In the lab, Pd3Pb (Pm-3m) shows a volume of 16.16 Å³/atom (diffraction). Calculations on L12 Pd3Pb with B3LYP yield a volume of 18 Å³/atom.
When ZnS (F-43m) is measured, the zone-centre TO phonon is 271 cm⁻¹ (cubic, 298 K, Raman scattering). With PBE+D3, we obtain for zinc-blende ZnS (space group F-43m) a frequency of the q = 0 transverse optical mode of 278 cm-1.
Experimentally, LiCl (Fm-3m) has a refractive index of 1.662 (at 589.3 nm, immersion method). Calculations on rock-salt lithium chloride with RPBE (remark: of the electrons alone, at long wavelengths) yield a refraction index of 1.68 and a birefringence Δn of 0.000.
With r²SCANh, we obtain for K2ZnSn2Se6 (space group P4/ncc) a ΔH_f of -0.9 eV per atom.
In experiments on GdIr2 (Fd-3m), the saturation moment per atom is 2.28 μB (cubic Laves). With vdW-DF-cx, we obtain for cubic Laves phase GdIr2 a net spin moment of 2.3 μB/atom.
With PBE, we obtain for disodium hexatitanate (space group C2/m) a lattice parameter a of 15.265 Å, a unit-cell edge length b of 3.752 Å, a length of lattice vector c of 9.284 Å and a β of 99.23 degrees.
Measurements on PbF2 (Fm-3m) find a band gap of 5.0 eV (cubic). Calculations on cubic plumbous fluoride with PBE0 yield a theoretical minimum direct band gap of 6.59 eV.
With vdW-DF-cx, we obtain for half-Heusler titanium cobalt antimonide (space group F-43m) a net spin moment of 0.0 μB/atom.